G₀W₀@r2SCAN run on BaS4O13 (C2/c) finished: least direct gap by G0W0 from r2SCAN = 9.09 eV, excess of the least direct gap over the band gap by G0W0 from r2SCAN = 0.00 eV
G₀W₀@r2SCAN run on Cs4AsH (C2/c) finished: least direct gap by G0W0 from r2SCAN = 0.97 eV, excess of the least direct gap over the band gap by G0W0 from r2SCAN = 0.06 eV
G₀W₀@r2SCAN run on ordered InAs0.5P0.5 (P-4m2) finished: least direct gap by G0W0 from r2SCAN = 0.83 eV, excess of the least direct gap over the band gap by G0W0 from r2SCAN = 0.00 eV
G₀W₀@r2SCAN run on samarium zirconate (Fd-3m) (remark: 4f levels left out) finished: least direct gap by G0W0 from r2SCAN = 5.47 eV, excess of the least direct gap over the band gap by G0W0 from r2SCAN = 0.05 eV
G₀W₀@r2SCAN run on Ra8Bi4O17 (Cm) finished: least direct gap by G0W0 from r2SCAN = 2.33 eV, excess of the least direct gap over the band gap by G0W0 from r2SCAN = 0.06 eV
G₀W₀@r2SCAN run on chalcopyrite MgSiAs2 (I-42d), start: r²SCAN finished: least direct gap by G0W0 from r2SCAN = 2.09 eV, excess of the least direct gap over the band gap by G0W0 from r2SCAN = 0.00 eV [experiment: optical gap = 1.83 eV (at an unstated temperature)]
G₀W₀@r2SCAN run on perovskite dysprosium orthogallate (remark: 4f levels left out) finished: least direct gap by G0W0 from r2SCAN = 6.43 eV, excess of the least direct gap over the band gap by G0W0 from r2SCAN = 0.00 eV
G₀W₀@r2SCAN run on Na2CdCl4 (Pbam) finished: least direct gap by G0W0 from r2SCAN = 6.57 eV, excess of the least direct gap over the band gap by G0W0 from r2SCAN = 0.05 eV
G₀W₀@r2SCAN run on Sr2Sc2O5 (C2/m) finished: least direct gap by G0W0 from r2SCAN = 5.86 eV, excess of the least direct gap over the band gap by G0W0 from r2SCAN = 0.06 eV
G₀W₀@r2SCAN run on Tl2S3 (Cc) finished: least direct gap by G0W0 from r2SCAN = 1.99 eV, excess of the least direct gap over the band gap by G0W0 from r2SCAN = 0.00 eV
G₀W₀@r2SCAN run on Mg4CdS5 (R3m) finished: least direct gap by G0W0 from r2SCAN = 3.93 eV, excess of the least direct gap over the band gap by G0W0 from r2SCAN = 0.00 eV